First-principles data

[r2SCAN+rVV10] 4H-tin disulfide (P6₃mc), 2D slab, 3 layers: calculated band gap = 1.64 eV [experimental value: bulk SnS2 (4-layer polytype, P63mc): band gap = 2.22 eV (optical absorption)]